r2SCAN meta-GGA run on GdCuO2 (Pnma) finished: K_0 = 110 GPa
r2SCAN meta-GGA run on LiPtGa (P63/mmc), (10-12) surface finished: surface energy = 0.99 J/m2
r2SCAN meta-GGA run on orthorhombic ZrSnO4 (zirconium tin oxide) (Cmmm) finished: net magnetization = 0.00 Bohr magnetons per atom
r²SCAN+U run on O3-CoNaO2 (R-3m), temperature: 300 finished: lattice thermal conductivity along the most conductive direction at 300 K (BTE, r2SCAN+U) = 53.01 W/mK, average lattice thermal conductivity of the isotopically pure crystal at 300 K (BTE, r2SCAN+U) = 40.74 W/mK, r2SCAN+U BTE 4ph share of heat-carrying phonon scattering at T = 300 K = 9.4 %, r2SCAN+U BTE phonon MFP at 50% thermal conductivity accumulation at 300 K = 50.8 nm, lattice thermal conductivity along the a axis at 300 K from the Boltzmann transport equation with r2SCAN+U = 53.01 W/mK, lattice thermal conductivity along the b axis at 300 K (BTE, r2SCAN+U) = 53.01 W/mK [experiment: thermal conductivity = 37 W/(m K) (in the basal plane, 300 K)]